Simulation summary

optB88-vdW run on tetragonal Rb2TaNbO6 in P4/mmm, No. 123 (remark: doubtful) finished: effective mass of electrons = 0.40 m0
GLLB-SC run on cubic Sc3AlN4 in P-43m, No. 215, -1.5% uniaxial strain along [110] finished: reciprocal of the direction-averaged inverse hole effective mass = 2.272 m0
PBEsol run on TaVO4 in P-421m, on the lattice of TaNbO4 finished: mean NN distance = 1.995 Å, average nearest-neighbor distance at the 6-coordinate V site = 2.040 Å
HSE06@PBE run on Ge4SSe3 in Pm, at 6 GPa finished: computed band gap = 0.6 eV; vs experiment: GeS0.25Se0.75 (alloy, Pnma): band gap = 1.27 eV (nanostructure, diffuse reflectance)
TPSS run on tetragonal CdTi4P4S in I4/mmm, No. 139 finished: density of states within about 0.2 eV of the Fermi energy = 0.702 states/eV per atom
SevenNet-0 (machine-learned potential) run on cubic MnZn4 in Im-3m, No. 229 (remark: not the ground state) finished: G_VRH = 30.38 GPa, Hill-averaged Young's modulus = 81.26 GPa, maximum phonon frequency at Γ (simulation cell) = 260.1 cm-1, Poisson's ratio (Voigt–Reuss–Hill average) = 0.337, v_L (polycrystal) = 4.516 km s⁻¹, v_t (polycrystal) = 2.237 km s⁻¹
HSEsol run on GaN in Fmm2, at 1.5 GPa finished: computed E_g (direct) = 2.715 eV; vs experiment: GaN (P63mc) at ambient pressure: band gap = 3.5 eV (bulk)
SevenNet-l3i5 (machine-learned potential) run on monoclinic Mg3ZnSe4 in Cm, No. 8 finished: lowest zone-center optical phonon frequency (negative if imaginary) = 54.43 cm-1
PBE run on B2 MgAg, +1.5% biaxial strain in the (111) plane, other dimensions held finished: density of states within about 0.2 eV of the Fermi energy = 0.291 states/eV per atom, mean Fermi velocity ⟨v_F⟩ = 12.80 10⁵ m/s
LDA run on BiFeO3 in P4mm, at 2 GPa finished: net magnetization = 0.0 μB/atom; vs experiment: BiFeO3 (perovskite): saturation moment per atom = 0.01 μB (in a saturating field, 5 K, weak ferromagnetism of canted antiferromagnet, epitaxial film, SQUID magnetometry)
HSE06+D3(BJ) run on cubic Cs2AgInBr6 finished: computed E_g (direct) = 1.344 eV; vs experiment: optical gap = 2.36 eV (powder, diffuse reflectance)
GFN1-xTB (tight binding) run on cubic SnSi7 in P-43m, No. 215, +0.5% biaxial strain in the (001) plane finished: lowest zone-center optical phonon frequency (negative if imaginary) = 72.05 cm-1
LDA run on NbTaC2 in P4/mmm finished: density of states within about 0.2 eV of the Fermi energy = 0.325 states/eV per atom, mean Fermi velocity ⟨v_F⟩ = 8.738 10⁵ m/s
HSE03 run on cubic pyrochlore Cd2Re2O7 finished: net magnetization = 0.4 μB/atom
SevenNet-0 (machine-learned potential) run on MnTi2SnO6 in R3 finished: G_VRH = 40.65 GPa, Hill-averaged Young's modulus = 109.6 GPa, C11 = 223.4 GPa, C12 = 118.8 GPa, C13 = 77.82 GPa, C33 = 137.5 GPa
WC run on orthorhombic TiNbCu2 in Pmm2, No. 25, at 2 GPa finished: density of states within about 0.2 eV of the Fermi energy = 0.717 states/eV per atom, mean Fermi velocity ⟨v_F⟩ = 3.821 10⁵ m/s